{"formula": "Si3GeS8", "sg": "#121", "xc": "rVV10", "directionally averaged hole effective mass (harmonic mean) [m_0]": 0.977, "arithmetic mean of the Voigt and Reuss shear moduli [GPa]": 19.60, "Young's modulus (Voigt–Reuss–Hill average) [GPa]": 49.88, "frequency of the highest optical mode at Γ in the computed cell [1/cm]": 603.3, "excess enthalpy over a mechanical mixture of P42/nmc GeS2 and P42/nmc SiS2 [meV atom⁻¹]": -0.099, "ν (Hill average)": 0.272}
{"formula": "MoB", "sg": "I41/amd", "xc": "r2SCAN+SOC", "density of electronic states g(E) within roughly 0.2 eV on either side of the Fermi level [states/eV per atom]": 0.321}
{"formula": "ZrTaAl4", "sg": "#216", "xc": "BEEF-vdW", "formation energy per atom [eV per atom]": -0.37}
{"formula": "SnSiGe2", "sg": "#156", "case": "under 6 GPa", "xc": "WC", "density of electronic states g(E) within roughly 0.2 eV on either side of the Fermi level [states/eV per atom]": 0.117}
{"formula": "NaLaTe2", "sg": "#160", "xc": "PET-MAD-S 1.6 (machine-learned potential)", "remark": "without LO-TO splitting", "maximum zone-center phonon frequency (no LO-TO splitting) [1/cm]": 154}
{"formula": "InAl2P2As", "sg": "#156", "xc": "GFN1-xTB (tight binding)", "minimum optical phonon frequency ω_min at the Γ point (imaginary modes negative) [1/cm]": 34.06}
{"formula": "SrCa3Mg2Se6", "sg": "#5", "xc": "DFT-HSE06", "remark": "doubtful: it includes the strain energy of another functional's geometry", "excess enthalpy over a mechanical mixture of Immm Ca2MgSe3 and Immm Sr2MgSe3 [meV atom⁻¹]": 4.568}
{"formula": "VAu3Cu2", "sg": "#123", "case": "at the lattice parameters of VPd3Cu2", "xc": "DFT-r2SCAN", "bulk resistivity × MFP, c direction [10⁻¹⁶ Ω m²]": 13.70}
{"formula": "FeCd2Ag", "sg": "P4/mmm", "case": "+2% biaxial strain in the (001) plane", "xc": "DFT-HSE06", "density of electronic states g(E) within roughly 0.2 eV on either side of the Fermi level [states/eV per atom]": 0.332, "spin polarisation near the Fermi level [%]": -32.85, "maximum site-projected spin moment [μ_B]": 3.401}
{"formula": "BiAsTe3", "sg": "#11", "xc": "PET-OMAD-S (machine-learned potential)", "bulk modulus [GPa]": 27}
{"formula": "AuIn2", "sg": "#140", "xc": "DFT-PBEsol", "atomic volume [Å3/atom]": 21.7, "measured": "AuIn2 (Fm-3m): volume = 22.91 Å³/atom (diffraction)"}
{"formula": "KSrSb", "sg": "#216", "xc": "vdW-DF2", "formation energy per atom [eV per atom]": -0.85}
{"formula": "Mg6TiO8", "sg": "Fm-3m", "xc": "DFT (LDA)", "bulk modulus [GPa]": 153}
{"formula": "Co2N (dicobalt nitride)", "sg": "#58", "case": "sheared by +5.4% between the [001] and [100] axes", "xc": "DFT-PBEsol", "minimum optical phonon frequency ω_min at the Γ point (imaginary modes negative) [1/cm]": 113.4}
{"formula": "BaNbSbO6", "sg": "#8", "xc": "DFT (LDA)", "remark": "doubtful", "directionally averaged hole effective mass (harmonic mean) [m_0]": 3.058}
{"formula": "Mg2La2Ag2SiGe3", "sg": "C2", "xc": "HISS+SOC", "computed E_gap [eV]": 0.00}